Compound; Symmetry; Case; Functional; Atomic volume [Å³/atom]; observed
Al₃PAsSb; #8; at 1.5 GPa; PET-OMAD-S (machine-learned potential); 23.3; -
TiW₂TaSi₄; #25; -; PBEsol; 14.8; -
Ru2Al3; I4/mmm; -; PET-MAD-S 1.6 (machine-learned potential); 13.6; -
GeSi₅C₆; #115; -; PET-OMat-S (machine-learned potential); 10.7; -
AuB₄; #166; -; HISS+SOC; 8.5; -
Ti₄NiZn; #123; -; LAK; 15.9; -
Al₄P₃As; #160; -; PET-OMAD-S+D3(BJ) (machine-learned potential); 20.5; -
ZrIrRhIn; #119; -; HSE12s; 16.7; -
InAl2PSb2; P3m1; -; PET-MAD-S 1.6 (machine-learned potential); 28.0; -
MgZnGeSe₂S₂; #5; -; SevenNet-l3i5 (machine-learned potential); 24.1; -
RbCd₂BO₃Br₂; #155; -; HSE06; 27.8; -
Ba₂CuS₃; #71; -; MACE-MPA-0 (machine-learned potential); 27.6; -
NbW₂Mo₉; #71; -1.5% (010) biaxial strain; PBEsol; 15.3; -
SnMoS4; Amm2; -; rVV10; 21.8; -
InAl; #63; -; r2SCAN; 21.2; -
Cu₂ZnCdV₂O₈; #12; -; PBEsol; 11.5; -
CuAu-ordered InGaP2; P-4m2; 1 + 1 superlattice; GFN1-xTB (tight binding); 24.1; -
GeSiO₄; #20; -; LDA; 13.6; -
Ta₃In; #123; -; HISS; 18.6; -
YAl₂; #191; -; PBEsol; 20.5; -
Cd₃ZnS₃Se; #160; -; PET-OMat-S (machine-learned potential); 25.4; -
LaSO; #64; -; r2SCAN; 19.6; volume = 19.43 Å³/atom (diffraction)
Zn2PBr; P-4m2; -; r2SCAN; 23.2; -
Ga₅SbAs₄; #82; -; r²SCAN+SOC; 23.9; -